Simulation summary

Within r2SCAN+rVV10, WOI3 in P42/mnm is found to have a density of states within about 0.4 eV of the Fermi energy of 0.578 states/eV per atom.

L12 Pt<sub>3</sub>Zr in Pm-3m was studied in r²SCAN, where its mean atomic volume equals 16.3 Å3/atom. In the lab, it shows a volume of 15.88 Å³/atom (diffraction).

TaCs2Cl4I2 in #139 was studied in HSE (remark: doubtful: a missing or small moment may come from starting with too little spin, or none), where its density of states within about 0.4 eV of the Fermi energy equals 0.595 states/eV per atom.

Within TASK, W<sub>2</sub>Se<sub>3</sub>Te in P2/m is found to have a harmonic mean of the directional hole effective masses of 0.890 m_0.

InBiO4 in Cmmm was studied in r²SCAN, where its mean atomic volume equals 13.4 Å3/atom.

Within HISS, intermetallic Ru<sub>3</sub>Pt<sub>2</sub>Ni(11-20) surface in P3m1 (5.4 Å slab) is found to have a density of states within about 0.2 eV of the Fermi energy of 0.691 states/eV per atom.

Within HSE, Ca4Co3NiO4 in Fmmm (remark: doubtful: the run may have ended in a false, metastable or unconverged electronic or spin state) is found to have a density of states within about 0.4 eV of the Fermi energy of 0.182 states/eV per atom, a spin polarization near E<sub>F</sub> of -90.55 % and a largest on-site spin moment of 1.434 Bohr magnetons.

Within GGA-PBEsol, intermetallic TiNb<sub>2</sub>Ru<sub>3</sub> in P-3m1 (remark: without LO-TO splitting) is found to have an ω<sub>max</sub>(Γ) of 217 cm-1.